Computed values

| Crystal | Symmetry | Case | Functional | V/N [A^3/atom] | expt. |
|---|---|---|---|---|---|
| GeSi3 | R3m | +2% biaxial strain in the (0001) plane | GGA-PBEsol | 21 | - |
| AlGa2InO6 | R3 | +1% biaxial strain in the (0001) plane | MACE-MPA-0 (machine-learned potential) | 11 | - |
| NiPdPt2Si4 | Pm | +1% uniaxial strain along [001] | GGA-PBE | 15 | - |
| NbTiN2 | C2/m | -0.75% uniaxial strain along [010] | rSCAN | 10 | - |
| PtNi | R-3m | - | GGA-PBE | 14 | - |
| SnGaIn10 | C2 | -1.2% biaxial strain in the (001) plane | GGA-PBE | 27 | - |
| W3TaS7Se | P3m1 | -3% biaxial strain in the (0001) plane | GFN1-xTB (tight binding) | 16 | - |
| rock-salt SrS | Fm-3m | - | r²SCAN | 28 | volume = 27.27 Å³/atom (diffraction) |